First-principles data

Q: What does optB88-vdW give for TiSnS₄ (space group C2/m)?
A: The atomic volume is 21.9 Å³ per atom.

Q: What does MACE-MPA-0 (machine-learned potential) give for CoCu2 (space group C2/m)?
A: The atomic volume is 11.7 Å³ per atom.

Q: What does PBE give for Ga₃PAsSb (space group Imm2)?
A: The atomic volume is 24.9 Å³ per atom.

Experiment gives BaZnPF (P4/nmm) a volume of 20.42 Å³/atom (293 K, diffraction).
Task: estimate the vdW-DF2 result for BaZnPF (space group P4/nmm).
Answer: atomic volume 22.3 Å³ per atom

Q: What does PBEsol give for TiNbGe₄ (space group F222)?
A: The atomic volume is 15.7 Å³ per atom.

Experiment gives InAs (F-43m) a volume of 27.79 Å³/atom (diffraction).
Task: estimate the PBE result for zinc-blende InAs.
Answer: atomic volume 29.6 Å³ per atom

Q: What does r2SCAN give for ordered Sr₀.₅Ca₀.₅Cd (space group Fm3̄m)?
A: The atomic volume is 30.4 Å³ per atom.

Q: What does r2SCAN+D3(BJ) give for ordered GaTe₀.₅Se₀.₅ (space group P6₃mc)?
A: The atomic volume is 27.4 Å³ per atom.

Q: What does PET-OMat-S (machine-learned potential) give for Sn₂GeSi₂₁ (space group Cm)?
A: The atomic volume is 21.6 Å³ per atom.

As measured, Te (P3121) has a volume of 33.94 Å³/atom (diffraction).
Task: estimate the LAK result for Te (space group Pm3̄m).
Answer: atomic volume 34.0 Å³ per atom

When PbS (Fm-3m) is measured, the volume is 26.15 Å³/atom (diffraction).
Task: estimate the LDA result for galena (PbS).
Answer: atomic volume 24.5 Å³ per atom

Q: What does PBEsol give for LiNbN₂ (space group R3̄m)?
A: The atomic volume is 10.2 Å³ per atom.